Calculated properties

AlGaIn2P4 [No. 6] was studied in PBE, where its density equals 3.982 g/cc, its mean NN distance equals 2.431 Å, its a equals 6.644 Å, its b-axis length equals 4.030 Å, its lattice parameter c equals 7.011 Å and its lattice parameter β (conventional cell) equals 90.02 degrees.
Ta3VS10 [Pm] was studied in PET-MAD-S 1.6 (machine-learned potential) (remark: doubtful: it relaxed to a cell whose proportions differ from the given one's by over 8%), where its average volume per atom equals 28 Å³/atom.
Within LDA, Sr2NiMoO6 [Fm-3m] is found to have a largest local magnetic moment (spin contribution) of 1.551 μB. In experiments on Sr2NiMoO6 (I4/m), the ordered moment is 1.92 μB (for Ni, 2 K, neutron powder diffraction).
GeTi2O6 [No. 5] was studied in PBE, where its bulk modulus B0 equals 10 GPa.
Within LAK, alpha-quartz SiO2 [P3221] (-1% biaxial strain in the (0001) plane) is found to have an electron band mass of 0.48 mₑ. As measured, SiO2 (amorphous) has an electron mass of 0.5 m_e (film, tunnelling effective mass, thermally grown thin oxide, Fowler-Nordheim tunnelling).
Within PBEsol, NbHfCN [No. 123] ((001)-plane biaxial strain: +1.5%, cell clamped out of plane) is found to have a lowest Γ-point phonon frequency excluding acoustic modes (imaginary reported as negative) of 168.4 1/cm.
Within CHGNet 0.3.0 (machine-learned potential), FeMn2Te3 [No. 167] (at 4 GPa) is found to have an average volume per atom of 18 Å³/atom.
Within PBE, SiWO5 [No. 107] (at 3 GPa) is found to have an average volume per atom of 15 Å³/atom.
Within r2SCAN, fluorite-type Al2Cu [Fm-3m] is found to have a mean density of states in a window of roughly ±0.2 eV centred on EF of 0.268 states/eV per atom and a mean Fermi speed of 11.87 10⁵ m/s.
Within MEAM (force field), Ni5Fe3Mn2 [No. 10] (-3% equibiaxial strain in (001)) (remark: doubtful: it relaxed to a cell whose proportions differ from the given one's by over 8%) is found to have an average volume per atom of 11 Å³/atom.
Ti2NbMoO8 [No. 12] was studied in r2SCAN+rVV10 (remark: doubtful), where its average volume per atom equals 11 Å³/atom.
Within MACE-MPA-0 (machine-learned potential), TaCrS4 [No. 65] (+1.5% strain along [010], no Poisson relaxation) is found to have a strain energy per atom of 1.925 meV atom⁻¹ and a stress along the uniaxial loading direction (positive for tension) of 2.066 GPa.
Within PBE, VTaO5 [No. 6] is found to have a ΔEf of -2.5 eV/atom.
Within LDA, GaGe2SbTe5 [No. 156] (remark: doubtful: it includes the strain energy of another functional's geometry) is found to have a ΔEf of -0.1 eV/atom.
Within SevenNet-l3i5 (machine-learned potential), ZnCdMg2O4 [No. 123] (-3% equibiaxial strain in (001)) is found to have an average volume per atom of 11 Å³/atom.
Within PBEsol, CdSnO2 [P4/nmm] is found to have a mean density of states in a window of roughly ±0.2 eV centred on EF of 0.190 states/eV per atom.
Within PBEsol, AlGa2As3 [No. 156] (+2.4% equibiaxial strain in (0001)) is found to have an average volume per atom of 24 Å³/atom.
Within PBE, AlGaInAs3 [No. 156] is found to have an a of 4.158 Å, a lattice parameter c of 10.23 Å, a density of 4.730 g/cc and a mean NN distance of 2.512 Å.
Within PBEsol, RuZrPb2O6 [No. 225] is found to have a net spin moment of 0.2 μ_B/atom.
hcp vanadium metal was studied in PBEsol, where its mean density of states in a window of roughly ±0.2 eV centred on EF equals 1.686 states/eV per atom.
Ga8TaTi4Sc [No. 12] (-1% [001] uniaxial strain) was studied in WC, where its mean density of states in a window of roughly ±0.4 eV centred on EF equals 0.678 states/eV per atom.
Within r2SCAN, Zr2SrPbO6 [No. 65] (with the lattice vectors of BaSrZr2O6) is found to have a mean NN distance of 2.223 Å and an average Pb-site bond length (12 nearest neighbors) of 2.965 Å.
L10 FeNi [No. 123] (+1% equibiaxial strain in (001)) was studied in SevenNet-l3i5 (machine-learned potential), where its average volume per atom equals 11 Å³/atom. When unstrained FeNi (P4/mmm) is measured, the volume is 11.49 Å³/atom (diffraction).
Within PET-MAD-S 1.6 (machine-learned potential), InSc2YP4 [No. 139] (remark: without LO-TO splitting) is found to have a highest Γ-point phonon frequency of 333 1/cm.
Within PET-OMat-S (machine-learned potential), yttrium orthotantalate (YTaO4) [No. 115] (at 4.5 GPa) is found to have an average volume per atom of 11 Å³/atom. When YTaO4 (P2/c) at ambient pressure is measured, the volume is 12.21 Å³/atom (diffraction).
Hf2S3Se [P3m1] was studied in PBE+D3(BJ), where its average volume per atom equals 23 Å³/atom.
Within PBE, NiPdCo [No. 156] (-1% equibiaxial strain in (11-20)) is found to have a strain component in the direction normal to (11-20) of 0.819 %.
Within PBE, TiO2 [P3121] is found to have a theoretical direct band gap of 3.399 eV. When TiO2 (anatase, I41/amd) is measured, the smallest direct gap is 3.5 eV.
Within PBE+rVV10L, CuMg2CdO4 [No. 25] (at 6 GPa) is found to have a theoretical Eg of 0.0 eV.
A sheet of Bi2SnTe4 was studied in MACE-MPA-0 (machine-learned potential) (remark: without LO-TO splitting), where its highest Γ-point phonon frequency equals 159 1/cm.
Al2GaInS6 [No. 8] was studied in PBE (remark: doubtful), where its hole effective mass (harmonic mean over directions) equals 0.877 mₑ.
Within PBE, TaNbO5 [Pmc21] (+1.5% uniaxial strain along [010], other dimensions held) is found to have a theoretical direct band gap of 2.711 eV.